Computed values

- Ta₈Sn (space group #139): PET-OMat-S (machine-learned potential) incompressibility 169 GPa
- Sb₄S₃Se₃, sheet: PBEsol average electron effective mass 0.16 m₀
- YBiIn₂O₆ (space group #187): SevenNet-l3i5 (machine-learned potential) atomic volume 15.2 A^3/atom
- U₂RuC₂ (space group #139): MACE-MPA-0 (machine-learned potential) GH 26.06 GPa, Hill Young's modulus EH 74.69 GPa, stiffness matrix element C11 274.5 GPa, stiffness matrix element C12 172.9 GPa, stiffness matrix element C13 119.9 GPa, stiffness matrix element C33 301.8 GPa
- PdSnSe4 (space group C2/m), started as P-1: HSE06 theoretical bandgap 0.37 eV
- Sc₃TaCo₄ (space group #123), (001)-plane biaxial strain: -1%: MACE-MPA-0 (machine-learned potential) atomic volume 14.9 A^3/atom
- D022 VAl3 (space group I4/mmm), +1.2% shear strain between [100] and [001]: r2SCAN reflectance at 589 nm 53.77 %, optical constant n at 589 nm 5.308, imaginary refractive index (589 nm) 2.478, optical constant n at 193 nm 1.074, imaginary refractive index (193 nm) 3.274
- TiSn₃S₆Se₂ (space group #5), (100)-plane biaxial strain: +1.6%: PBEsol strain energy 1.831 meV per atom, mean in-plane stress σ∥ (positive = tensile) 0.826 GPa
- cobalt monoboride (space group #141), (001)-plane biaxial strain: +1%: r2SCAN atomic volume 7.7 A^3/atom; vs measured: unstrained CoB (Pnma): volume = 7.86 Å³/atom (diffraction)
- N2O (space group Pnma): DD-r2SCANH theoretical smallest direct gap 11.01 eV
- Cu₂CoAl₄ (space group #123): PBEsol atomic volume 13.5 A^3/atom
- Bi₂TeO₆ (space group #64), at 3 GPa: DD-r2SCANH theoretical bandgap 3.28 eV
- Al2In2SbTe3 (space group Imm2): PBEsol lattice parameter along the a axis 5.937 Å, lattice parameter b 5.991 Å, c-axis lattice parameter 11.86 Å, calculated density 6.203 g/cm3, avg. NN distance rNN 2.866 Å
- Ag₇Ni₂Sn₂Sb (space group #164), at 12 GPa: MS2 electronic density of states near the Fermi level (within about 0.4 eV) 0.316 states/eV per atom
- scheelite-type yttrium vanadate, (100)-plane biaxial strain: +1.2%: HSE06+BSE binding energy of the lowest Q = 0 exciton 1.042 eV, EX (lowest bright state) 3.804 eV, n at 589 nm including e–h interaction 2.251; vs measured: unstrained YVO4 (tetragonal, I41/amd): refractive index = 2.1 (single crystal, average index)
- Co₄Pd₃Cu (space group #71): PBEsol atomic volume 12.3 A^3/atom
- HgZn₄S₂Te₃ (space group #8), (001)-plane biaxial strain: -1.5%: HSE06 lattice parameter along the a axis 13.69 Å, lattice parameter b 4.152 Å, c-axis lattice parameter 10.29 Å, calculated density 5.850 g/cm3, avg. NN distance rNN 2.449 Å, smallest first-neighbour distance of tellurium 2.618 Å
- Cu₂ZnVS₄ (space group #82): PBEsol heat of formation -0.58 eV atom⁻¹
- La₄Co₄AlGa (space group #5): PBEsol theoretical bandgap 0.00 eV
- Ge₂Sb₂Se₅ (space group #156): MACE-MPA-0 (machine-learned potential) (remark: doubtful: it includes the strain energy of another functional's geometry) heat of formation -0.20 eV atom⁻¹
- CaH₂F₄ (space group #70): r2SCAN incompressibility 63 GPa
- TiFeGe (space group #194): rSCAN (remark: doubtful: it includes the strain energy of another functional's geometry) heat of formation -0.28 eV atom⁻¹
- TiGeO₄ (space group #119): PBEsol atomic volume 11.1 A^3/atom
- Au₄In (space group #74): r2SCAN lattice parameter along the a axis 4.269 Å, lattice parameter b 5.722 Å, c-axis lattice parameter 15.21 Å, calculated density 16.14 g/cm3, avg. NN distance rNN 2.833 Å
- Al₂SSe₂ (space group #109), uniaxially strained by -2.4% along [110]: HSE06 average electron effective mass 0.42 m₀
- Zr₂CoSi₂ (space group #12), uniaxially strained by -1.5% along [001]: SevenNet-0 (machine-learned potential) atomic volume 16.0 A^3/atom
- TaPd₆Bi (space group #123): r2SCAN heat of formation -0.34 eV atom⁻¹
- C6H5NO3 (space group P21/m): rev-vdW-DF2 orientationally averaged effective hole mass (harmonic average) 3.080 m₀
- TcPt₃O₆ (space group #65), biaxially strained by +3% in the (010) plane, cell otherwise fixed: r2SCAN electronic density of states near the Fermi level (within about 0.2 eV) 0.321 states/eV per atom, strain energy 33.14 meV per atom, mean in-plane stress σ∥ (positive = tensile) 14.64 GPa
- MgAg₂MnO₄ (space group #10), biaxially strained by -2.25% in the (001) plane, cell otherwise fixed: HSE06 theoretical bandgap 1.53 eV
- ScAl₆BN₈ (space group #156): HISS+SOC theoretical bandgap 4.44 eV
- boron monoselenide (space group #194): PET-OMat-S (machine-learned potential) (remark: doubtful: it includes the strain energy of another functional's geometry) ΔE (vs. R3̄m phase) 1229 meV per atom